1. ScGaAlN3 in P3m1: DFT (PBE) theoretical smallest direct gap 2.043 eV
2. FeMgO₃ in R3̄, #148, under uniaxial strain of -2% in the [0001] direction: DFT (PBEsol) density of states within about 0.2 eV of the Fermi level 0.547 states/eV per atom, spin polarisation near the Fermi level -100 %, largest spin moment on one atom 1.579 μB, energy relative to the unstrained cell 2.524 meV/atom, uniaxial stress, positive in tension -4.312 GPa
3. AlB₂N₃ in P6₃mc, #186, +1% biaxial strain parallel to (0001), zero out-of-plane strain: DFT-LDA static dielectric constant 9.0
4. Ba in Im-3m: revPBE (remark: doubtful) mean Fermi velocity 3.288 10⁵ m/s
5. Sc2O3 in P-421c: MACE-MPA-0 (machine-learned potential) formation energy -3.53 eV per atom; vs measured: Sc2O3 (C-type (bcc), Ia-3): formation enthalpy = -3.957 eV/atom (298.15 K)
6. PtSe2, sheet: DFT (PBE) (remark: without LO-TO splitting) highest zone-center phonon 223 cm⁻¹
7. ordered GaP₀.₅As₀.₅ in P3m1, #156, same cell size and shape as In₂PAs: DFT (PBE) lowest optical phonon at the zone centre (negative if imaginary) 74.01 cm⁻¹
8. ScAlN2 in C2/m, -0.8% biaxial strain in the (010) plane: DFT (PBEsol) longest distance from N to its first shell of neighbours 2.226 Å, strain normal to the (010) plane 0.350 %
9. ordered CdSe₀.₂₅Te₀.₇₅ in Pmm2, #25: bond-order (force field) volume 32.3 Å³ per atom
10. naquite (FeSi), pressure: 4 GPa: DFT-LDA (remark: without LO-TO splitting) highest zone-center phonon 501 cm⁻¹; vs measured: FeSi (cubic, P213) at ambient pressure: highest zone-centre phonon = 466 cm⁻¹ (single crystal, 20 K, infrared reflectivity with Kramers-Kronig analysis)
11. Ta2O5 in Pmmn, +2.25% uniaxial strain along [010], other dimensions held: DFT (PBEsol) hole mass (harmonic mean over directions) 2.234 m_e, energy relative to the unstrained cell 7.653 meV/atom, uniaxial stress, positive in tension 8.166 GPa
12. CaF₂ in Fm3̄m, #225, -1% (111) biaxial strain: AM05 hole mass (harmonic mean over directions) 1.918 m_e, energy relative to the unstrained cell 1.417 meV/atom, mean in-plane stress, positive in tension -1.295 GPa
13. Ga₃In₂AlN₆ in Cm, #8, under uniaxial strain of +1.5% in the [100] direction: HSE06@PBE theoretical smallest direct gap 1.993 eV
14. AlSc₃YN₅ in Cm, #8, -1% (010) biaxial strain: PET-OMat-S+D3(BJ) (machine-learned potential) energy relative to the unstrained cell 2.976 meV/atom, mean in-plane stress, positive in tension -4.357 GPa
15. ordered Cd₀.₅Zn₀.₅Se in R3̄m, #166: r2SCAN meta-GGA (remark: doubtful) density of states within about 0.2 eV of the Fermi level 0.113 states/eV per atom
16. SrAg2Si2 in I4/mmm, +3% biaxial strain in the (001) plane: r2SCAN meta-GGA (remark: doubtful) energy relative to the unstrained cell 12.52 meV/atom
17. Ru₆LaLuGe₄ in P6/mmm, #191, pressure: 3 GPa: DFT (PBE) density of states within about 0.4 eV of the Fermi level 0.871 states/eV per atom
18. NbTaC2 in P4/mmm, on the lattice of HfTaC2: r2SCAN meta-GGA mean distance to the nearest neighbour 2.268 Å, mean distance from the Nb site to its 6 nearest neighbours 2.271 Å
19. NiIr₃Ge₂Si₂ in Pm, #6: DFT (PBEsol) formation energy -0.55 eV per atom
20. HgCd₂MgTe₄ in Cm, #8, under uniaxial strain of -1.2% in the [001] direction: PBE+D3(BJ) hole mass (harmonic mean over directions) 0.178 m_e
21. Ga₂InScO₆ in R3, #146, +1% (0001) biaxial strain: MACE-MPA-0+D3(BJ) (machine-learned potential) volume 11.1 Å³ per atom
22. GeSi7 in Pm, -1.2% uniaxial strain along [001]: GFN1-xTB (tight binding) energy relative to the unstrained cell 1.256 meV/atom, uniaxial stress, positive in tension -1.495 GPa
23. Sb₂S₃ in C2/m, #12: PET-OMAD-S+D3(BJ) (machine-learned potential) formation energy -0.37 eV per atom; vs measured: Sb2S3 (Pnma): formation enthalpy = -36 kcal/mol, or -0.312 eV/atom (298 K)
24. ordered HgSe₀.₈Te₀.₂ in I4̄m2, #119: PET-OMAD-S (machine-learned potential) (remark: without LO-TO splitting) highest zone-center phonon 162 cm⁻¹